{"formula": "(11-20)-oriented Bi2CuCs5 surface", "sg": "R-3m, No. 166", "case": "12.9 Å film", "xc": "DFT-PBEsol", "surface energy per unit area [J/m2]": 0.21}
{"formula": "TeO3", "sg": "R-3c, No. 167", "xc": "GW (G₀W₀@r²SCAN)", "theoretical widest DOS gap near the Fermi level EF [eV]": 3.541, "theoretical HOMO-LUMO energy gap ΔEHL [eV]": 3.541, "experimental value": "band gap = 3.25 eV (VF3-type rhombohedral (phase I, beta-TeO3), powder)"}